Calculated properties

With rVV10, we obtain for BN (space group P-6m2) (relaxed from P-6m2) a theoretical energy gap of 4.29 eV. Measurements on BN (P-6m2) find an optical gap of 6.04 eV (deep-UV cryogenic micro-photoluminescence of the exciton).
With mBJ, we obtain for Al2GaInN4 (space group I-4) a theoretical energy gap of 3.12 eV.
Calculations on AlBN2 (space group R3m) with GW (G0W0 from PBE) yield a theoretical energy gap of 4.60 eV.
With PBE0, we obtain for zinc-blende AsB a theoretical energy gap of 2.55 eV. Experimentally, AsB (F-43m) has a band gap of 1.82 eV (cubic (zinc blende), single crystal, 300 K, UV-visible absorption).
With revTPSS, we obtain for HgAs2O6 (space group P-31m) a theoretical energy gap of 0.86 eV.
Calculations on PtCuAl3 (space group P3m1) (on the lattice of CoCuAl3) with r2SCAN yield a theoretical energy gap of 0.00 eV.
With PBE+D3, we obtain for AlGaSb2 (space group P-4m2) a theoretical energy gap of 0.49 eV.
Calculations on AlRu3 (space group Immm) with PBE yield a theoretical energy gap of 0.00 eV.
With HSE06@PBE, we obtain for CdMgS2 (space group P-4m2) ((001) in-plane biaxial strain of +3%, no out-of-plane cell relaxation) a theoretical energy gap of 2.91 eV.
With LDA, we obtain for zinc-blende GeSn (+0.8% isotropic strain within the (001) plane) a theoretical energy gap of 0.00 eV.
Calculations on KO3Ta (space group Pm-3m) (P = 2 GPa) with HSE06@PBE yield a theoretical energy gap of 3.97 eV. When KO3Ta (perovskite, Pm-3m) at ambient pressure is measured, the band gap is 3.5 eV.
With PBE, we obtain for Sr2NH (space group R-3m) (+1.2% uniaxial strain along [11-20]) a theoretical energy gap of 1.83 eV.